DFT results

Formula	Space group	System	lab value	Theory	Remark	Average volume per atom [Å^3/atom]
Al2GaInO6	Cm, No. 8	(010) plane strained biaxially by +0.75%	-	LDA	-	11
cubic magnesium germanide	-	P = 1 GPa	-	LDA	-	21
zirconium carbide	P63/mmc, No. 194	P = 10 GPa	ZrC (Fm-3m) at ambient pressure: volume = 12.98 Å³/atom (298 K, diffraction)	r²SCAN	-	13
B3InN2P2	Pmm2, No. 25	-	-	PBE+D3(BJ)	-	14
NaMgNdHg	F-43m	-1% uniaxial strain along [001]	-	PBEsol	not the ground state	26
SrAl3Ga	Cccm	-	-	PET-OMat-S (machine-learned potential)	-	22
AuCuSn2	P-3m1, No. 164	-3% uniaxial deformation along [1-100]	-	PBEsol	-	20
Al3As2Sb	Imm2	+2% biaxial strain in the (001) plane	-	PBE	-	26
AlCoCuTi	Pmm2, No. 25	-	-	r²SCAN	-	13
ordered Ga1.5In0.5O3	Cm, No. 8	-	-	PBE+D3(BJ)	-	12
AuLiSn2	P-3m1, No. 164	-0.5% uniaxial deformation along [0001]	-	PBEsol	-	22
cubic niobium nitride	-	-	volume = 10.57 Å³/atom (diffraction)	PBEsol	-	10
AlNTi3	Pm-3m, No. 221	P = 1.5 GPa	-	PET-MAD-S 1.6 (machine-learned potential)	-	14
GaAlBN3	P3m1	-	-	LDA	-	9
Zn4ZrN2As2	P4/mmm	-	-	MACE-MPA-0 (machine-learned potential)	-	15
NbWGeSi3	Amm2	-	-	PET-OMAD-S (machine-learned potential)	-	14